Crystal	Space group	Theory	E_form [eV/atom]	experiment
TlHoTe2	R-3m	r2SCAN+rVV10	-1.23	-
Al8Zn15Ag8CaO32	I-4	r2SCANh	-1.89	-
α-Si3N4	-	SCAN	-1.29	formation enthalpy -828.7 kJ/mol (powder, 298.15 K, fluorine combustion calorimetry)
InNaBr4	P212121	r2SCAN+rVV10	-1.24	-